{"compound": "HfPtS2Se2", "space_group": "Pm, monoclinic", "method": "PBE+D3(BJ)", "remark": "doubtful", "static permittivity": 21.4}
{"compound": "BaSrHfSnO6", "space_group": "F-43m", "method": "DFT (LDA)", "computed smallest direct gap [eV]": 4.117}
{"compound": "magnesium niobate (MgNb2O6)", "space_group": "P42/mnm, tetragonal", "system": "biaxially strained by -0.5% in the (001) plane", "method": "DFT-PBEsol", "volume [Å³ per atom]": 11.3, "experiment": "unstrained MgNb2O6 (Pbcn): volume = 11.31 Å³/atom (diffraction)"}
{"compound": "rock-salt YSe", "space_group": "Fm-3m", "method": "DFT (r2SCAN)", "volume [Å³ per atom]": 23.9, "experiment": "volume = 23.76 Å³/atom (diffraction)"}
{"compound": "IrPtGeSi", "space_group": "Pm, monoclinic", "method": "PET-OMAD-S (machine-learned potential)", "bulk modulus [GPa]": 188}
{"compound": "MgZnO2", "space_group": "P3m1", "method": "PET-MAD-S 1.6 (machine-learned potential)", "volume [Å³ per atom]": 11.8}
{"compound": "CsCl-type MgPd", "space_group": "Pm-3m, cubic", "method": "optB88-vdW", "remark": "doubtful", "mean Fermi velocity [10⁵ m/s]": 6.461}
{"compound": "WMoCSi", "space_group": "P3m1, trigonal", "system": "biaxially strained by +2% in the (0001) plane", "method": "PET-MAD-S 1.6 (machine-learned potential)", "volume [Å³ per atom]": 12.7}
{"compound": "In2AsSb", "space_group": "Pmm2, orthorhombic", "method": "DFT (r2SCAN)", "energy of formation [eV per atom]": -0.29}
{"compound": "InAlPSb", "space_group": "Pmm2", "method": "MACE-MPA-0 (machine-learned potential)", "lowest optical phonon at the zone centre (negative if imaginary) [cm⁻¹]": 66.24}
{"compound": "Cs3BrI2", "space_group": "C2/m, monoclinic", "system": "biaxially strained by +1% in the (010) plane", "method": "DFT-PBEsol", "computed smallest direct gap [eV]": 3.824}
{"compound": "Co3Ni5B4", "space_group": "Amm2, orthorhombic", "method": "PET-OMat-S (machine-learned potential)", "volume [Å³ per atom]": 8.7}